{"formula": "pyrochlore Lu2V2O7", "sg": "Fd-3m", "case": "under 3 GPa", "xc": "r2SCAN-L", "density of states within about 0.4 eV of the Fermi level [states/eV per atom]": 0.288, "spin polarisation near the Fermi level [%]": 99.19, "largest spin moment on one atom [μB]": 0.984, "expt.": "Lu2V2O7 (Fd-3m) at ambient pressure: ordered moment = 0.95 μB (powder, for V, 5 K, SQUID saturation moment per V)"}
{"formula": "Ba2Mg2AlGa5", "sg": "C222", "xc": "r2SCAN meta-GGA", "density of states within about 0.4 eV of the Fermi level [states/eV per atom]": 0.331, "highest zone-centre vibration of the computed cell [cm⁻¹]": 245.2, "energy of mixing from BaMgGa3 and BaMgAl3 in the I-4m2 structure [meV/atom]": -23.61}
{"formula": "Co2PtNiAlSi", "sg": "I212121", "case": "-1.5% biaxial strain in the (100) plane, other dimensions held", "xc": "HSE06 hybrid DFT", "density of states within about 0.4 eV of the Fermi level [states/eV per atom]": 0.481, "energy relative to the unstrained cell [meV/atom]": 7.971, "mean in-plane stress, positive in tension [GPa]": -6.731}
{"formula": "YFeC", "sg": "P4/nmm", "xc": "r2SCAN+rVV10", "density of states within about 0.4 eV of the Fermi level [states/eV per atom]": 0.770}
{"formula": "ScCuRhSi2", "sg": "F222", "xc": "DFT-LDA", "density of states within about 0.4 eV of the Fermi level [states/eV per atom]": 0.579}
{"formula": "La2Ni2AsP", "sg": "Amm2", "xc": "vdW-DF2", "density of states within about 0.4 eV of the Fermi level [states/eV per atom]": 0.520}
{"formula": "LaHfGa2", "sg": "Cmmm", "xc": "r2SCAN meta-GGA", "density of states within about 0.4 eV of the Fermi level [states/eV per atom]": 0.746, "highest zone-centre vibration of the computed cell [cm⁻¹]": 183.2}
{"formula": "Ge4TeSSe6", "sg": "P3m1", "xc": "HSE06 hybrid DFT", "density of states within about 0.4 eV of the Fermi level [states/eV per atom]": 0.289}
{"formula": "SrAg3AlGa", "sg": "P63/mmc", "xc": "HSE06 hybrid DFT", "remark": "doubtful", "density of states within about 0.4 eV of the Fermi level [states/eV per atom]": 0.367}
{"formula": "SrLaPd2As2", "sg": "C2/m", "xc": "r2SCAN meta-GGA", "density of states within about 0.4 eV of the Fermi level [states/eV per atom]": 0.299}
{"formula": "Mo4Ag", "sg": "P-1", "xc": "HSE06 hybrid DFT", "density of states within about 0.4 eV of the Fermi level [states/eV per atom]": 0.716}
{"formula": "W3Ta", "sg": "R-3m", "case": "keeping the W3Fe lattice", "xc": "r2SCAN meta-GGA", "density of states within about 0.4 eV of the Fermi level [states/eV per atom]": 0.347, "highest zone-centre vibration of the computed cell [cm⁻¹]": 238.4}
{"formula": "Ti6CN5", "sg": "R32", "xc": "HSE06 hybrid DFT", "density of states within about 0.4 eV of the Fermi level [states/eV per atom]": 0.302, "spin polarisation near the Fermi level [%]": 77.29, "largest spin moment on one atom [μB]": 0.585}
{"formula": "CaCuO2", "sg": "Cmmm", "xc": "HSE06 hybrid DFT", "density of states within about 0.4 eV of the Fermi level [states/eV per atom]": 0.144}
{"formula": "ordered Hf3Te1.5Se0.5", "sg": "Amm2", "xc": "SCAN+rVV10", "density of states within about 0.4 eV of the Fermi level [states/eV per atom]": 0.479, "energy of mixing from Hf3Te2 and Hf3Se2 in the I4/mmm structure [meV/atom]": 8.284}
{"formula": "Sc2InP", "sg": "C2/m", "xc": "HSE06 hybrid DFT", "density of states within about 0.4 eV of the Fermi level [states/eV per atom]": 0.399, "highest zone-centre vibration of the computed cell [cm⁻¹]": 362.4}